DFT (PBEsol) run on MgYNi4 [F-43m] finished: ΔHf = -0.39 eV per atom
DFT (PBEsol) run on CoGa2Mn3W2 [I4mm, #107] finished: ΔHf = -0.13 eV per atom
DFT (PBEsol) run on As2NaTa [I-42d, #122] finished: ΔHf = 0.00 eV per atom
DFT (PBEsol) run on SiSn7 [I-42m, #121] finished: ΔHf = 0.05 eV per atom
DFT (r2SCAN) run on In5AlP6 [P-4m2] finished: ΔHf = -0.43 eV per atom
WC run on Cl6Cs2LuNa double perovskite [Fm-3m, #225] (remark: doubtful: it includes the strain energy of another functional's geometry) finished: ΔHf = -2.34 eV per atom; vs experiment: formation enthalpy = -2390 kJ/mol (ideal cryolite (elpasolite), cubic, single crystal, 298 K, solution calorimetry with thermochemical cycle)
rev-vdW-DF2 run on PtS4Se4Sn3 [P3m1, #156] (remark: doubtful: it includes the strain energy of another functional's geometry) finished: ΔHf = -0.45 eV per atom
PET-MAD-S 1.6 (machine-learned potential) run on Ca2Y4PtAu5 [I4/mmm] finished: ΔHf = -0.96 eV per atom
DFT (PBEsol) run on Cd7Se6Te [R3m] finished: ΔHf = -0.53 eV per atom
DFT (LDA) run on AgIn [Amm2, #38] (remark: doubtful: it includes the strain energy of another functional's geometry) finished: ΔHf = 0.02 eV per atom
DFT (PBEsol) run on GeInLaSi [P3m1, #156] finished: ΔHf = -0.47 eV per atom
hybrid DFT (HSE06) run on MgZn5Se4Te2 [P3m1] finished: ΔHf = -0.84 eV per atom